First-principles data

PET-OMat-S (machine-learned potential) predicts that the (100) Al$_5$P$_2$As$_3$ surface (space group I$\bar{4}$m2, #119) (5.9 Å thin film) has a γ$_{surf}$ of 0.8 J m⁻². DFT (PBEsol) predicts that the (110) AlSb surface (space group F$\bar{4}$3m, #216) (13.1 Å thin film) has an electron affinity χ of 4.3 eV. In the lab, it shows an electron affinity of 3.65 eV (single crystal, (110) face, photoelectric threshold minus gap). DFT (PBEsol) gives the (111) surface of NiTi2 (space group Fm-3m) (6.7 Å film) a γ$_{surf}$ of 1.6 J m⁻². PET-MAD-S 1.6 (machine-learned potential) gives the (11$\bar{2}$0) Cd$_2$SSe surface (space group R$\bar{3}$m, #166) (5.9 Å thin film) a γ$_{surf}$ of 0.8 J m⁻². DFT-LDA predicts that the (100) CuAl$_5$ surface (space group Cmmm, #65) (5.9 Å thin film) has a WF of 4.4 eV. DFT (PBEsol) predicts that Al$_2$PSb (space group P$\bar{4}$m2, #115) has a m$_e$* of 0.23 m0. optB86b-vdW predicts that SnGe (space group I$\bar{4}$m2, #119) has a mean density of states in a window of roughly ±0.4 eV centred on E$_F$ of 0.134 states/eV per atom. r2SCAN+D4 predicts that HgMgZn4S4Se2 (space group Cm) has a m$_e$* of 0.17 m0. rVV10 predicts that a sheet of MoSSe (space group P3m1) (3 layers) has a calculated energy gap of 0.7 eV. As measured, MoSSe (P3m1) has an optical gap of 1.78 eV (film, 1 layer, 0 K, photoluminescence of the neutral exciton). DFT (r2SCAN) predicts that TiVC$_2$ (space group P4/mmm, #123) (remark: without LO-TO splitting) has a highest phonon wavenumber at q = 0 (without LO–TO splitting) of 682 1/cm. PBE+D3(BJ) gives GaS (space group P63mc) an a of 3.591 Å and a unit-cell parameter c of 30.82 Å. DFT-LDA gives the (111) surface of YB6 (space group Pm-3m) (9.3 Å film) a mean density of states in a window of roughly ±0.2 eV centred on E$_F$ of 0.079 states/eV per atom. DFT (PBE) predicts that the neutral point defect $\mathrm{V_{Se}}$ (site 2 of 3) in W$_2$Mo$_2$Se$_3$Te$_5$ (space group P3m1, #156) (simulation box of 36 atoms) has a calculated ε(lowest unoccupied) − ε(highest occupied) of 0.096 eV. PBEsol+D3(BJ) gives a (10$\bar{1}$0) thin film of GaSb (ca. 11 Å thick) an electron affinity χ of 3.9 eV. DFT (PBE) predicts that the (010) Li$_2$HfO$_3$ surface (space group C2/c, #15) (8.9 Å thin film) has an E$_{vac}$ − E$_{VBM}$ of 5.6 eV. DFT (PBE) predicts that a neutral B-on-P antisite in InB2P2As (space group I-4m2) (30-atom cell, from the pure elements) (remark: doubtful: it includes the strain energy of another functional's geometry) has a ΔE$_f$ of 0.4 eV. DFT-LDA gives InAlCO (space group P3m1, #156) (remark: doubtful) a mean density of states in a window of roughly ±0.4 eV centred on E$_F$ of 0.114 states/eV per atom. SCAN predicts that the (111) surface of antifluorite Li2Te (space group Fm-3m) (14.9 Å film) has an electron affinity χ of 1.5 eV. PBE+D3(BJ) predicts that a sheet of Zr2S2SeTe (space group Pm) (3 layers) (remark: doubtful) has a mean density of states in a window of roughly ±0.2 eV centred on E$_F$ of 0.127 states/eV per atom. rSCAN predicts that the (100) CaBe$_2$Ge$_2$ surface (space group P4/nmm, #129) (7.9 Å thin film) has a WF of 4.0 eV. DFT (PBE) gives the (10$\bar{1}$0) TaNbC$_2$ surface (space group R$\bar{3}$m, #166) (5.5 Å thin film) an avg. NN distance r$_{NN}$ of 2.051 Å, an extent of the slab's atomic coordinates along the surface normal of 4.329 Å and a closest atom–atom distance of 2.016 Å. RPBE predicts that the neutral point defect $\mathrm{V_{Si}}$ (site 9 of 11) in Ge$_3$Si$_{11}$ (space group Cm, #8) (Ge-rich case, periodic cell with 56 atoms) (remark: doubtful: it includes the strain energy of another functional's geometry) has a ΔE$_f$ of 2.9 eV. rev-vdW-DF2 gives PbBr$_2$ (space group Pnma, #62) a m$_e$* of 0.41 m0. DFT (r2SCAN) gives MoReSe$_4$ (space group Cm, #8) (remark: doubtful: it includes the strain energy of another functional's geometry) an enthalpy of formation of -0.4 eV/atom. WC predicts that Be$_3$Y$_2$As$_4$ (space group P$\bar{6}$m2, #187) has a bulk modulus B$_0$ of 72 GPa. DFT (PBEsol) gives the (100) tetragonal ZrAl$_3$ surface (6.0 Å thin film) a mean density of states in a window of roughly ±0.2 eV centred on E$_F$ of 0.683 states/eV per atom. DFT (PBEsol) gives the (100) AgCuS surface (space group Cmcm, #63) (7.8 Å thin film) an electron affinity χ of 4.1 eV. PBE+D3(BJ) predicts that an isolated sheet of TiVP$_2$S$_6$ (space group C2, #5) (2-layer-thick film) (remark: doubtful) has a net spin moment of 0.1 Bohr magnetons per atom. DFT (PBEsol) predicts that Li$_2$H$_4$O$_2$BrCl (space group P2$_1$/m, #11) has a m$_e$* of 0.41 m0. DFT (r2SCAN) predicts that AuInO2 (space group R-3m) has an a of 3.325 Å and a unit-cell parameter c of 18.57 Å. PET-MAD-S 1.6 (machine-learned potential) gives the point defect $\mathrm{N_{C}}$ in Si$_3$C$_2$Ge (space group I$\bar{4}$m2, #119) (site fraction 1/10) a substitution energy E$_{sub}$ of 0.2 eV. DFT (PBEsol) predicts that the point defect $\mathrm{S_{P}}$ in YAlPAs (space group Pmm2, #25) (site fraction 1/8) has a substitution energy E$_{sub}$ of -1.0 eV.